Cs2Cd2SSe2 [#12], (100) plane strained biaxially by +1% by DFT-PBEsol -> volume per atom 32.9 Å3/atom
CuCdI3 [#12] by vdW-DF2 -> heat of formation -0.68 eV/atom
Cu4SnSiS6 [#8] by DFT (r2SCAN) -> calculated minimum direct band gap 0.599 eV [experiment: Cu2Sn0.5Si0.5S3 (alloy, Cc): band gap 1.4 eV]
Hf3MoW2N6 [#155] by r2SCAN+SOC (remark: doubtful: the cell and its end members may not have kept one structure) -> excess enthalpy over a mechanical mixture of P-6m2 HfWN2 and P-6m2 HfMoN2 -7.635 meV atom⁻¹
Li2Pb2S3 [#12] by hybrid DFT (HSE06) (remark: without LO-TO splitting) -> highest phonon wavenumber at q = 0 (without LO–TO splitting) 390 cm^-1
B7NAs6 [#146] by PET-OMat-S (machine-learned potential) (remark: without LO-TO splitting) -> highest phonon wavenumber at q = 0 (without LO–TO splitting) 781 cm^-1
CsRbK2ZnAs2 [R3m] by BLYP -> calculated minimum direct band gap 0.812 eV
Ga3Al2P2Sb3 [R3m] by DFT (r2SCAN) -> lattice parameter a 4.149 Å, lattice parameter c 50.92 Å, density 4.530 g/cm^3, mean nearest-neighbor separation 2.493 Å
VCo3Ga2 [#123] by SOGGA -> volume per atom 11.3 Å3/atom
Cd3Hg2STe4 [#44] by DFT-PBEsol -> Voigt–Reuss–Hill shear modulus 14.26 GPa, E_VRH 38.66 GPa, isotropic Poisson ratio (VRH) 0.356, v_L (polycrystal) 3.105 km/s, polycrystalline shear wave velocity 1.469 km/s, Debye characteristic temperature from elastic data 154.7 K
LaScO3 [P21/m] by AM05 (remark: doubtful) -> orientationally averaged effective hole mass (harmonic average) 2.025 m₀
BaCaScTaO6 [#216] by hybrid DFT (HSE06) -> calculated VBM–CBM gap 4.70 eV
Hf3TiPd2 [P4mm], -2.4% biaxial strain in the (001) plane, other dimensions held by DFT (LDA) -> D(E) averaged from about 0.2 eV below to about 0.2 eV above E_F 0.626 states/eV per atom, elastic strain energy 23.97 meV atom⁻¹, mean in-plane stress σ_∥ (positive = tensile) -9.532 GPa
Fr2NaAlF6 [#225] by DFT-PBEsol -> volume per atom 16.5 Å3/atom
Zn2CdHgS3Se [#6] by DFT (r2SCAN) -> heat of formation -0.72 eV/atom
Sr2Au3Ge [#166] by DFT-PBEsol -> D(E) averaged from about 0.2 eV below to about 0.2 eV above E_F 0.394 states/eV per atom, Voigt–Reuss–Hill shear modulus 27.30 GPa, E_VRH 73.10 GPa, c11 114.2 GPa, c12 55.08 GPa, c13 58.29 GPa